Calculated properties

Al₆PdLa₂ [P-3m1, no. 164], (10-10)-oriented surface, 21.0 Å film; HSE06; DOS within ~0.2 eV of E_F: 0.461 states/eV per atom
Mg₂CaS₃ [P-3m1, no. 164]; revTPSS; calculated lowest direct bandgap: 3.572 eV
chalcopyrite CdSnP2 [I-42d], Te substituting for Cd, 1 in 8; LC-ωPBE; calculated widest band gap in the vicinity of the Fermi level: 5.284 eV; calculated ε(lowest unoccupied) − ε(highest occupied): 5.284 eV; vs experiment: undoped CdSnP2 (chalcopyrite, I-42d): band gap = 1.15 eV
Cu4Zn2SnGeSe8 [C2]; HSEsol; calculated band gap: 0.77 eV
lithium magnesium nitride [F-43m, no. 216], neutral point defect V_Li, 48-atom cell; r²SCAN; average nearest-neighbor outward relaxation at the defect site: 0.119 Å; greatest distance moved by any host atom: 0.132 Å
AlGaZn₃N₄ [Cc, no. 9]; r2SCAN-L; calculated widest band gap in the vicinity of the Fermi level: 0.974 eV; calculated ε(lowest unoccupied) − ε(highest occupied): 0.974 eV
Ir₅Mo₄V [P4/mmm, no. 123], (110)-oriented surface, 5.8 Å film; HSE06; calculated band gap: 0.00 eV
AgPdLaMg [R3m, no. 160], (11-20)-oriented surface, 7.0 Å film; r2SCAN+rVV10; DOS within ~0.2 eV of E_F: 0.469 states/eV per atom
Al₃ScN₄ [P-43m, no. 215]; HSE06; calculated band gap: 4.47 eV
MoWTe₄ [Cmm2, no. 35], two-dimensional crystal, 3 layers; rVV10; electron affinity (EA): 3.96 eV
strontium tungsten oxide [C2/c, no. 15], vanadium incorporated on the Sr sublattice, 1 in 4; PBEsol (remark: doubtful: it relaxed to a cell whose proportions differ from the given one's by over 8%); ΔE_sub: 5.41 eV
Mn₃CrHf₂ [R-3m, no. 166]; PBEsol; lattice parameter a: 4.960 Å; unit-cell parameter c: 11.65 Å; mass per unit volume: 11.51 g cm⁻³; average nearest-neighbour interatomic distance: 2.546 Å; average nearest-neighbor distance around Hf (CN = 16): 2.901 Å
LiF₂H [R-3m, no. 166], neutral point defect V_H, 32-atom cell, from the pure elements; LDA (remark: doubtful: it includes the strain energy of another functional's geometry); ΔE_f: 4.53 eV
rubidium tetrachloroaurate(III) [C2/c, no. 15], point defect Br_Cl (4-fold site), 1 in 24; HSE06; calculated widest band gap in the vicinity of the Fermi level: 3.189 eV; calculated ε(lowest unoccupied) − ε(highest occupied): 3.189 eV; vs experiment: undoped RbAuCl4 (layered ABX4 type, monoclinic, C2/c): optical gap = 2.37 eV (powder absorption spectroscopy)
iridium(III) fluoride [R-3c, no. 167], (11-20)-oriented surface, 9.9 Å film; PBEsol; electron affinity (EA): 6.45 eV
HfS3 [P21/m], Mo substituting for Hf, 1 in 8; HSE06; calculated widest band gap in the vicinity of the Fermi level: 1.347 eV; calculated ε(lowest unoccupied) − ε(highest occupied): 1.347 eV; vs experiment: undoped HfS3 (ZrSe3 type, P21/m): optical gap = 2.8 eV (optical absorption)
CrHfP, thin (001)-oriented layer, about 8 Å thick, with Fe for the outermost Hf; LDA; magnetization M: 0.00 Bohr magnetons per atom
RhMg₂Sr [R3m, no. 160], neutral point defect Rh_Mg (site 2 of 2), 32-atom cell, from the pure elements; PET-OMAD-S (machine-learned potential); ΔE_f: 0.31 eV
ZnCu₇ [Fm-3m, no. 225], neutral point defect V_Zn, 32-atom cell; PBEsol; DOS within ~0.4 eV of E_F: 0.309 states/eV per atom
In₃Rh₂Sc₃ [P-62m, no. 189], (10-10)-oriented surface, 19.2 Å film; HISS (remark: doubtful); DOS within ~0.2 eV of E_F: 0.433 states/eV per atom
W₃UN₈ [Pm-3m, no. 221]; PBEsol; V/N: 10.2 Å³/atom
Ta₂Ti₃Ge₃ [P6₃/mcm, no. 193], neutral point defect V_Ta, 32-atom cell; PBEsol; DOS within ~0.4 eV of E_F: 0.717 states/eV per atom
In₅P₄Sb [Imm2, no. 44], (100)-oriented surface, 8.5 Å film; r²SCAN; calculated band gap: 1.48 eV
NbZrTi2As2 [Cmcm]; HSE06; formation energy: -0.95 eV atom⁻¹
Rh₂SrSiGe [I4mm, no. 107], point defect As_Ge, 1 in 5; GAM (remark: doubtful: it includes the strain energy of another functional's geometry); ΔE_sub: 0.00 eV
Ag₃PSe₄ [P-43n, no. 218], neutral point defect V_P, 32-atom cell; vdW-DF2; calculated ε(lowest unoccupied) − ε(highest occupied): 0.000 eV
Ag8In2Sn [C2/m], (100) surface, 14.3 Å film; r2SCAN+D3(BJ); calculated band gap: 0.00 eV
Sn₂CdPd₃Gd₃ [Amm2, no. 38]; BEEF-vdW; maximum site-projected spin moment: 6.786 Bohr magnetons
Zr2Cu3AgSi4 [C222]; optPBE-vdW; V/N: 15.4 Å³/atom
baryte (barium sulphate), (001)-oriented surface, 7.1 Å film; vdW-DF3-opt2; VBM depth below vacuum: 6.87 eV
Zr3Zn3N [Fd-3m], Si substituting for Zn (12-fold site), 1 in 12; HSE06; ΔE_sub: -0.63 eV
Sn₃Pd₂IrLa₃ [P-62m, no. 189], neutral point defect Snᵢ, 27-atom cell, from the pure elements; PBEsol; ΔE_f: 2.52 eV